TaWMo₂ (Cmm2), (010) surface plane, 6.8-Å-thick slab; DFT-PBE; electron work function: 4.68 eV
hafnium pentatelluride (Cmcm), 2D sheet, 2 monolayers; PBE+D3(BJ); electron work function: 4.40 eV
strontium hexaboride (Pm3̄m), (110) surface plane, 11.8-Å-thick slab; PBEsol+D3; electron work function: 4.84 eV [experiment: SrB6 (Pm-3m): work function = 2.67 eV (thermionic emission)]
PtNiSi₂ (Pmn2₁), (010) surface plane, 5.4-Å-thick slab; DFT (LDA); electron work function: 5.16 eV
CoCu, (112̄0) thin film, thickness ~7 Å, Ni replacing the outermost Co atoms; DFT-PBE; electron work function: 4.42 eV
W₃Mo (R3̄m), (0001) surface plane, 4.6-Å-thick slab; DFT-PBE (remark: doubtful); electron work function: 3.96 eV
Ta₂V (I4/mmm), (110) surface plane, 4.5-Å-thick slab; DFT-PBE; electron work function: 4.71 eV
YHfCoNi (Pmc2₁), (010) surface plane, 15.4-Å-thick slab; DFT-PBE; electron work function: 3.03 eV
RuPd2NiGe2 (P4/nmm), (100) surface, 5.5 Å film; DFT-PBEsol; electron work function: 4.65 eV
mackinawite (FeS) (P4/nmm), sheet, 3 layers; rVV10 (remark: doubtful); electron work function: 4.96 eV
TiZrN₂ (P4/mmm), (110) surface plane, 11.0-Å-thick slab; optB86b-vdW; electron work function: 2.72 eV
rock-salt hafnium mononitride, (001) surface plane, 20.4-Å-thick slab; DFT-PBE; electron work function: 2.23 eV [experiment: HfN (Fm-3m): work function = 3.7 eV]
tantalum monoboride (Cmcm), (001) surface plane, 9.4-Å-thick slab; DFT-PBEsol; electron work function: 3.69 eV [experiment: TaB (Cmcm): work function = 2.9 eV]
lutetium mononitride, (001) thin film, with a thickness of about 10 Å; DFT-PBEsol (remark: doubtful); electron work function: 2.94 eV
SnGe (P63/mmc), (10-10) surface, 10.1 Å film; DFT-PBEsol; electron work function: 4.06 eV
cubic niobium monocarbide, (001) surface plane, 11.1-Å-thick slab; DFT-PBEsol; electron work function: 3.78 eV [experiment: NbC (Fm-3m): work function = 3.8 eV]
NbMoN₂ (P6̄m2), (112̄0) surface plane, 7.4-Å-thick slab; DFT-PBE; electron work function: 4.05 eV
iron(II) selenide (P4/nmm), 2D sheet, 1L nanosheet; DFT-PBEsol (remark: doubtful); electron work function: 4.39 eV [experiment: FeSe (P4/nmm): work function = 5.05 eV (on the (001) face, by laser photoemission, on a cleaved crystal)]
orthorhombic TiNiSi (Pnma), (001) surface, 3.5 Å film; DFT (LDA); electron work function: 3.97 eV
NbMo (Cmmm), (010) surface plane, 18.2-Å-thick slab; DFT (LDA); electron work function: 4.77 eV
MoReS₄ (Cm), 2D sheet, 1L nanosheet; optB88-vdW; electron work function: 4.76 eV
copper, (001) thin film, with a thickness of about 11 Å; DFT-PBEsol; electron work function: 4.67 eV
SnSe, (110) film, about 11 Å thick; PW91 (remark: doubtful: the k-mesh, or the interpolation on it, may be too coarse); electron work function: 4.07 eV
lithium-intercalated graphite (LiC₆), (101̄0) surface plane, 3.7-Å-thick slab; DFT-PBEsol; electron work function: 6.23 eV